BaMg2Sb2 in P-3m1; MACE-MPA-0 (machine-learned potential); ΔHf -0.77 eV atom⁻¹
β-silicon nitride, +1.5% uniaxial strain along [0001], other dimensions held; PBEsol; harmonic mean of the directional hole effective masses 0.994 mₑ; tension-positive uniaxial stress 7.666 GPa
triclinic Ni6ZnO8 in P-1, No. 2; r2SCAN; maximum site-projected spin moment 0.690 Bohr magnetons
hexagonal NbAl5 in P6322, No. 182; PBE; a-axis length 5.007 angstrom; unit-cell edge length c 9.050 angstrom; crystal density 3.850 g/cm3; mean nearest-neighbour distance 2.810 angstrom; shortest Al–X distance (X in the first shell) 2.808 angstrom; maximum distance from Al to its first-shell neighbors 2.914 angstrom
W2Mo2S7Se in Cm; rev-vdW-DF2; V/N 18.3 A^3/atom
Sr2Ag2SiGe in Pmm2; PBE (remark: doubtful: it includes the strain energy of another functional's geometry); ΔHf -0.37 eV atom⁻¹
TaWMoP3 in Amm2; PBEsol; V/N 14.7 A^3/atom
tetragonal PbTiO3 in P4mm, -0.8% uniaxial strain along [110]; PBE; harmonic mean of the directional hole effective masses 0.487 mₑ
orthorhombic TiVSi4 in Amm2, No. 38; r2SCAN; DOS near EF (about ±0.2 eV) 0.444 states/eV per atom
zinc-blende SiGe; r2SCAN; Voigt–Reuss–Hill shear modulus 62.97 GPa; aggregate Young's modulus Y (VRH) 151.4 GPa; energy relative to the P-3m1 phase -3.77 meV per atom; Poisson's ratio (Hill) 0.202; empirical Vickers hardness estimate 9.508 GPa
Fe2CoNi in P4/mmm; r2SCAN; magnetization M 2.16 μ_B/atom
trigonal MnVAsSb in P3m1, No. 156, at 2 GPa; PBE; magnetization M 0.88 μ_B/atom
hexagonal Li2AuP in P63/mmc, No. 194; PBEsol; a-axis length 4.232 angstrom; unit-cell edge length c 7.727 angstrom; crystal density 6.702 g/cm3; mean nearest-neighbour distance 2.500 angstrom; shortest Au–X distance (X in the first shell) 2.443 angstrom; maximum distance from Au to its first-shell neighbors 2.443 angstrom
CuScO2 in P4/mmm; MACE-MPA-0 (machine-learned potential); V/N 10.6 A^3/atom; vs experiment: CuScO2 (P63/mmc): volume = 12.78 Å³/atom (200 K, diffraction)
W4S5Te3 in Pm; r2SCAN+rVV10 (remark: doubtful); electron effective mass 0.77 mₑ
orthorhombic magnesium germanium nitride, -1.5% uniaxial strain along [001]; PBEsol; computed minimum direct energy gap 2.729 eV; vs experiment: MgGeN2 (Pna21): band gap = 4.28 eV (film, optical transmittance)
tetragonal CaFeO2 in P4/mmm, No. 123; revPBE (remark: doubtful: it includes the strain energy of another functional's geometry); ΔHf -1.87 eV atom⁻¹
orthorhombic Ru3Ir in Pmm2, No. 25, +1.5% biaxial strain in the (001) plane; PBE; a-axis length 2.769 angstrom; lattice parameter b 4.382 angstrom; unit-cell edge length c 4.689 angstrom; crystal density 14.46 g/cm3; mean nearest-neighbour distance 2.695 angstrom; shortest Ir–X distance (X in the first shell) 2.699 angstrom
3R-MoS2 in R3m, +3.6% uniaxial strain along [11-20]; PET-OMat-S+D3(BJ) (machine-learned potential) (remark: without LO-TO splitting); highest Γ-point phonon frequency 447 cm^-1; vs experiment: unstrained MoS2 (P63/mmc): highest zone-centre phonon = 470 cm⁻¹ (300 K, infrared reflectivity)
tetragonal Mg2CdZnSe4 in P4/mmm, No. 123; r2SCAN (remark: doubtful); DOS near EF (about ±0.2 eV) 0.062 states/eV per atom
monoclinic silicon dioxide in Cc, No. 9, +1.2% shear strain between [100] and [010]; PBEsol (remark: doubtful); harmonic mean of the directional hole effective masses 2.622 mₑ
hexagonal mercuric sulfide in P63mc, No. 186, +2.25% biaxial strain in the (0001) plane; Stillinger-Weber (force field); V/N 25.7 A^3/atom; vs experiment: unstrained HgS (F-43m): volume = 25.05 Å³/atom (diffraction)
CsCl-type CsI in Pm-3m; r2SCAN; a-axis length 4.614 angstrom; crystal density 4.393 g/cm3; mean nearest-neighbour distance 3.996 angstrom; shortest Cs–X distance (X in the first shell) 3.996 angstrom; maximum distance from Cs to its first-shell neighbors 3.996 angstrom; vs experiment: a = 4.567 Å (CsCl type, powder, 300 K, X-ray diffraction), density = 4.51 g/cm³ (298 K, unactivated)
monoclinic TaVMoSi6 in P2, No. 3; PET-MAD-S 1.6 (machine-learned potential); V/N 13.3 A^3/atom